crystal & symmetry & system & method & volume [Å³ per atom] & measured \\
\hline
beta-VAg3O4 & - & - & r2SCAN+U & 15 & VAg3O4 (C2/c): volume 14.55 Å³/atom (153 K, diffraction) \\
cubic TlCs2BF6 & Fm-3m & - & r2SCAN & 17 & - \\
full-Heusler TiRu2Ge & - & - & PBE & 14 & - \\
YMg2Ni9 & R-3m & - & r2SCAN & 13 & - \\
KB2H7 & Pbca & - & r2SCAN & 11 & - \\
β-FeTiH & Pmma & - & r2SCAN & 10 & - \\
HfAuTl & F-43m & - & r2SCAN & 23 & - \\
LiNiPtGa4 & P4/mmm & - & r2SCAN & 14 & - \\
hexagonal KClO4 & P6222 & - & r2SCAN & 20 & KClO4 (Pnma): volume 14.80 Å³/atom (120 K, diffraction) \\
triclinic Li8V9O40As7 & P1 & - & r2SCAN+U & 11 & - \\
hexagonal Zn2CuNi2Sc & P6/mmm & - & r2SCAN & 14 & - \\
HgSe & Cmcm & - & r2SCAN+D4 & 30 & HgSe (F-43m): volume 28.07 Å³/atom (diffraction) \\
hexagonal TcNbSi & P-62m & - & r2SCAN & 15 & - \\
monoclinic Al2LuLaO6 & Cm & without spin polarization & r2SCAN & 10 & - \\
Mn2Mo3O8 & P63mc & - & r2SCAN+U & 12 & volume 11.48 Å³/atom (293 K, diffraction) \\
cubic Ir7Lu4Ge6 & Im-3m & - & r2SCAN & 17 & - \\
trigonal CdClF & P31m & - & r2SCAN & 19 & - \\
Tl4BiO2F3 & P4/nmm & - & r2SCAN+rVV10 & 21 & - \\
tetragonal NbKCl6 & I-4 & - & r2SCAN+rVV10 & 29 & - \\
tetragonal NaBF4 & I-4 & - & r2SCAN & 12 & NaBF4 (Cmcm): volume 12.11 Å³/atom (diffraction) \\
hexagonal Ir3LaB2 & P6/mmm & without spin polarization & r2SCAN & 14 & Ir3LaB2 (P6/mmm): volume 13.82 Å³/atom (diffraction) \\
orthorhombic CrSeBr & Pmmn & - & r2SCAN+rVV10 & 24 & - \\
rhombohedral Ni3Sr & R-3m & - & PBEsol & 18 & - \\
cubic AuCu4Y & F-43m & - & r2SCAN & 15 & - \\
tetragonal TcAu2Br6 & I4/m & - & r2SCAN+rVV10 & 30 & - \\
tetragonal OsCrSr2O6 & I4/m & - & PBE & 12 & - \\
monoclinic Te6ICl2 & Cm & - & r2SCAN+rVV10 & 34 & - \\
orthorhombic MnLi2O2 & Immm & - & PBE & 10 & MnLi2O2 (P-3m1): volume 9.38 Å³/atom (diffraction) \\
Ba2Hg2Te3F2 & I-4m2 & - & r2SCAN & 30 & - \\
orthorhombic ZnMgS2 & Pmc21 & - & r2SCAN & 21 & - \\
RbBaF3 & R-3 & - & r2SCAN & 24 & - \\
Zr2Al & P-6m2 & - & r2SCAN & 22 & - \\